First-principles data

dicopper tin trisulfide (space group Imm2) (at a pressure of 12 GPa) was studied in LDA, where its DOS near EF (about ±0.2 eV) equals 0.020 states/eV per atom.

Within PET-MAD-S 1.6 (machine-learned potential), Al2CuLiTe4 (space group I-4) is found to have a stiffness matrix element C44 of 24.98 GPa, a Poisson's ratio (Voigt–Reuss–Hill average) of 0.305, a polycrystalline P-wave velocity of 3.728 km s⁻¹, a transverse sound velocity vt of the polycrystalline aggregate of 1.976 km s⁻¹ and a θD from elastic constants of 215.2 K.

Al2As3PSr3 (space group C2) (uniaxial [100] strain of -1.2%) was studied in PET-OMat-S (machine-learned potential), where its mean atomic volume equals 26.7 Å3/atom.

Within mBJ, Cs3SeO4F (space group P-43m) (on the lattice of Cs3TeO4F) is found to have a computed Eg of 6.87 eV.

Within mBJ, O3Sr (space group Aea2) is found to have a harmonic average of the effective mass of holes over crystal directions of 2.916 m_0.

Within SevenNet-0 (machine-learned potential), Ge2Mo3SiTi3 (space group P-62m) is found to have a lowest zone-center optical phonon frequency (negative if imaginary) of 102.5 1/cm.

Mg3ZnO4 (space group Cmmm) (at 6 GPa) was studied in PBEsol, where its mean atomic volume equals 9.1 Å3/atom.

Within r²SCAN, SeSi2TeTi2 (space group P4mm) (remark: doubtful: it relaxed to a cell whose proportions differ from the given one's by over 8%; without LO-TO splitting) is found to have a highest Γ-point phonon frequency of 388 1/cm.

Within PBEsol, Ta2SiC (space group Immm) is found to have a bulk modulus of 191 GPa.

Measurements on YPO4 (I41/amd) find an optical gap of 8.55 eV (powder, 7 K, exciton peak in VUV luminescence excitation spectrum). Within HSE06, zircon-type yttrium(III) phosphate is found to have a computed Eg of 7.84 eV.

Experimentally, Al4Mo (Cm) has a density of 4.287 g/cm³ (X-ray). Within r²SCAN, Al4Mo (space group I4/m) is found to have a ρ of 4.500 g/cc, a mean nearest-neighbour distance of 2.662 Å, a unit cell dimension a of 6.551 Å, a unit-cell parameter c of 3.506 Å and a mean Mo-site bond distance (CN = 12) of 2.773 Å.

Experimentally, unstrained GeO2 (rutile, P42/mnm) has a band gap of 4.68 eV. Within HSE06, rutile germanium oxide (shear strain of +3% between the [001] and [100] directions) is found to have a computed Eg of 3.84 eV.